DFT results

| Formula | Symmetry | Case | Functional | Remark | Result | measured |
|---|---|---|---|---|---|---|
| pyrite-type magnesium fluoride | - | P = 2 GPa | DD-r2SCANH | - | calculated smallest direct gap 13.41 eV | MgF2 (P42/mnm) at ambient pressure: band gap 12.4 eV (reflectance) |
| Ni2CoFe6Si3 | Imm2, no. 44 | - | DFT-PBEsol | - | bulk modulus 223 GPa | - |
| ordered Sr0.5Ca0.5RuSi0.25Ge0.75 | I4mm, no. 107 | (001) in-plane biaxial strain of +0.8% | DFT-r2SCAN | - | lowest optical phonon at the zone centre (negative if imaginary) 100.3 cm⁻¹ | - |
| HfFeCoGa | F-43m | - | DFT-HSE06 | - | Poisson's ratio (Hill average) 0.218; longitudinal speed of sound in a polycrystal 5.792 km/s; transverse speed of sound in a polycrystal 3.479 km/s; elastic Debye temperature 484.3 K | - |
| Zn2CaPBr3 | Pm, no. 6 | - | PET-OMAD-S+D3(BJ) (machine-learned potential) | without LO-TO splitting | highest zone-center phonon 375 cm-1 | - |
| AuK5Br4 | C2/m, no. 12 | - | DD-PBE0 | - | calculated band gap 5.33 eV | - |
| Bi2Ba5OTe | P4/mmm, no. 123 | - | DFT-PBEsol | without LO-TO splitting | highest zone-center phonon 211 cm-1 | - |
| AlGaB3N5 | R3m, no. 160 | P = 20 GPa | HSE06+BSE | - | binding energy of the lowest direct exciton 0.540 eV; energy of the lowest bright exciton 4.141 eV; refractive index at 589 nm with excitons 2.166 | - |
| MnPd2PtO6 | Cmmm | - | DFT-HSE06 | doubtful | calculated band gap 0.28 eV | - |
| CrMoNi10 | I4/mmm | - | DFT-PBEsol | - | volume 10.8 Å³/atom | - |
| InAu3Ba | I4mm, no. 107 | - | DFT-r2SCAN | without LO-TO splitting | highest zone-center phonon 156 cm-1 | - |
| Ni4N (tetranickel nitride) | Pm-3m, no. 221 | - | optB88-vdW+SOC | - | magnetic moment 0.25 μB/atom | - |
| Al2FeY | Cmcm, no. 63 | - | DFT-HSE06 | - | density of states within about 0.2 eV of the Fermi level 0.349 states/eV per atom; spin polarisation near the Fermi level -21.42 %; largest spin moment on one atom 2.880 μB | - |
| Lu5ScWO12 | P1 | - | DFT-PBEsol | - | lowest optical phonon at the zone centre (negative if imaginary) 81.28 cm⁻¹; mean electronic relative permittivity 4.878; long-wavelength refractive index (mean over directions) 2.209 | - |
| NiCuSb2 | P-3m1 | +1% biaxial strain in the (11-20) plane | DFT-HSE06 | - | volume 18.5 Å³/atom | unstrained NiCuSb2 (P-3m1): volume 18.26 Å³/atom (diffraction) |
| B2PSb | R3m, no. 160 | - | PET-OMAD-S (machine-learned potential) | - | bulk modulus 129 GPa | - |
| AlTiHf2 | P4/mmm, no. 123 | - | SCAN+rVV10 | - | volume 18.5 Å³/atom | - |
| SnMoSSe3 | P3m1, no. 156 | - | optB88-vdW | - | volume 23.3 Å³/atom | - |
| NiWZr2 | P4/mmm, no. 123 | - | HSEsol | without LO-TO splitting | highest zone-center phonon 249 cm-1 | - |
| Au2Mg2Ba | I4/mmm, no. 139 | - | HSE12s | - | density of states within about 0.2 eV of the Fermi level 0.424 states/eV per atom; shear modulus (Hill average) 19.35 GPa; Young's modulus (Hill average) 50.70 GPa; elastic constant C11 66.17 GPa; elastic constant C12 34.25 GPa; elastic constant C13 33.39 GPa | - |
| Ag3KCs2C6 | C2/m, no. 12 | - | r2SCAN+rVV10 | doubtful: it includes the strain energy of another functional's geometry | energy of mixing from CsAgC2 and KAgC2 in the P4/mmm structure 11.44 meV/atom | - |
| Y2Ru2Zn | Immm | - | DFT-PBEsol | without LO-TO splitting | highest zone-center phonon 223 cm-1 | - |
| CuRh2 | P-3m1 | on the lattice of IrRh2 | rev-vdW-DF2 | - | calculated band gap 0.00 eV | - |
| Sn3S2Te4 | P3m1, no. 156 | in the unit cell of Zr3S2Te4 | rVV10 | - | mean distance to the nearest neighbour 2.865 Å; mean distance from the Sn site to its first shell of neighbours 2.847 Å | - |
| A15 trivanadium silicide | Pm-3n, no. 223 | +0.8% [111] uniaxial strain | DFT-r2SCAN | without LO-TO splitting | highest zone-center phonon 356 cm-1 | - |
| W2GeSi3 | C2 | - | SG4 | - | calculated band gap 0.00 eV | - |
| BiAuCsRb | Ama2, no. 40 | - | DFT-r2SCAN | doubtful | mean electronic relative permittivity 7.205; long-wavelength refractive index (mean over directions) 2.684 | - |
| rhombohedral barium titanate | - | (10-10) in-plane biaxial strain of +2% | DFT-HSE06 | - | calculated smallest direct gap 4.404 eV | unstrained BaTiO3 (P4mm): smallest direct gap 3.05 eV (298 K, optical absorption) |
| AgSrSi3 | I4mm, no. 107 | - | DFT-HSE06 | - | volume 19.8 Å³/atom | - |
| TiO | P-62m | +1.5% biaxial strain in the (0001) plane | DFT-HSE06 | without LO-TO splitting | highest zone-center phonon 574 cm-1 | - |
| InAu2Ca | Fm-3m, no. 225 | - | DFT (LDA) | - | calculated band gap 0.00 eV | - |
| SnRbAs | P3m1, no. 156 | - | DFT-HSE06 | - | formation energy -0.41 eV/atom | - |